Compound  Space group  Case  Theory  Remark  Result  experiment
InAu3Cu3Ag  P-6m2  superlattice with 1/1 periodicity  r²SCAN  -  ΔEf -0.01 eV/atom  -
Ge4SeSTe2  Pm  2 + 2 superlattice  rev-vdW-DF2  -  ΔEf -0.14 eV/atom  -
Zn2SSe  I-42d  -  HSE  -  volume 21.5 Å3/atom  -
RhMo3  Pm-3n  -  r2SCAN+SOC  -  ΔEf 0.01 eV/atom  -
SmLiTeSe  R-3m  superlattice with 2/2 periodicity  PET-OMat-S (machine-learned potential)  -  second-order elastic constant C44 14.85 GPa; isotropic Poisson ratio (VRH) 0.272; polycrystalline P-wave velocity 3.298 km/s; aggregate shear-wave velocity VS 1.845 km/s; elastic Debye temperature θD 203.7 K  -
Fe2Pd4CuAg  P4/mmm  1 + 1 superlattice  EAM (force field)  -  second-order elastic constant C44 70.14 GPa; isotropic Poisson ratio (VRH) 0.370; polycrystalline P-wave velocity 4.571 km/s; aggregate shear-wave velocity VS 2.077 km/s; elastic Debye temperature θD 289.5 K  -
BiLiSrTe3  P21/m  -  GGA-PBEsol  -  me* 0.19 m₀  -
HgZnAs2P2  R3m  superlattice with 1/1 periodicity  r²SCAN  doubtful: it includes the strain energy of another functional's geometry  ΔEf 0.21 eV/atom  -
InCo2Nd  Pmma  -  PET-OMat-S (machine-learned potential)  -  volume 19.1 Å3/atom  -
BaCa2Zn2In2  R-3m  -  GGA-PBEsol  -  volume 28.7 Å3/atom  -
Ru2CaSiGe  I4mm  -  SCAN  doubtful: it includes the strain energy of another functional's geometry  ΔEf -0.67 eV/atom  -
TiSe  P-6m2  -  PBEsol+SOC  -  DOS near EF (about ±0.4 eV) 0.409 states/eV per atom  -
CuAsSe  Pnma  -  AM05  doubtful: it includes the strain energy of another functional's geometry  ΔEf -0.01 eV/atom  -
CuCo2Ti  P4/mmm  -  DFT-LDA  -  volume 11.0 Å3/atom  -
WCaO4  I41/a  -  r²SCAN  -  volume 13.1 Å3/atom  volume 13.03 Å³/atom (diffraction)
ZnHf2  I4/mmm  -  r²SCAN  -  mass density 11.97 g/cm³; nearest-neighbor distance averaged over all atoms 2.894 Å; unit-cell edge length a 3.238 Å; c-axis lattice parameter 11.18 Å; mean interatomic distance between zinc and its 14 nearest neighbouring atoms 3.125 Å  a = 3.25, c = 11.21 Å (MoSi2 type)
Heusler Co2MnGe  -  -  r²SCAN  -  ΔEf -0.29 eV/atom  formation enthalpy -126.4 kJ/mol (powder, 298 K, high-temperature direct synthesis calorimetry)
antifluorite Mg2C  -  -  PET-OMat-S (machine-learned potential)  -  volume 13.6 Å3/atom  -
CoRhIn4  Pmmm  1 + 1 superlattice  r²SCAN  -  ΔEf -0.18 eV/atom  -
AuAgKFrTe2  P3m1  superlattice with 1/1 periodicity  HSE  doubtful: the gap is so narrow that the bands may be inverted  hole conductivity effective mass (directional harmonic mean) 0.048 m₀  -
In8BiSb  P-3m1  2 + 2 superlattice  r²SCAN  -  ΔEf 0.06 eV/atom  -
In2Co  I4/mcm  -  GGA-PBEsol  -  volume 18.3 Å3/atom  In2Co (Fddd): volume 18.46 Å³/atom (diffraction)
Nb2Co2Ga  P4/mbm  -  N12  doubtful: it includes the strain energy of another functional's geometry  ΔEf -0.34 eV/atom  -
Pt2NdSiGe  I4mm  superlattice with 1/1 periodicity  DFT-LDA  -  DOS near EF (about ±0.4 eV) 2.303 states/eV per atom; spin polarization ratio near the Fermi energy 69.55 %; highest spin magnetic moment among all atomic sites 3.226 μB  -